Simulation summary

When metaarsenic acid (HAsO₃) [No. 14] is calculated with HSE06, the theoretical minimum vertical gap between the valence and conduction bands is 6.07 eV, the theoretical band gap in the presence of spin-orbit coupling is 5.99 eV, the ρ_calc is 3.05 g/cm^3 and the energy relative to competing phases is 11 meV per atom.

When Nd₆Ge₃S₁₄ [No. 143] is calculated with HSE06 (remark: 4f levels left out), the theoretical minimum vertical gap between the valence and conduction bands is 2.06 eV and the theoretical band gap in the presence of spin-orbit coupling is 1.76 eV.

When rock salt calcium telluride is calculated with r²SCAN, the theoretical minimum vertical gap between the valence and conduction bands is 3.06 eV and the theoretical band gap in the presence of spin-orbit coupling is 1.68 eV. In experiments on CaTe (Fm-3m), the optical gap is 4.1 eV.

When Sc₃InO₆ [No. 148] is calculated with r²SCAN, the theoretical minimum vertical gap between the valence and conduction bands is 4.82 eV.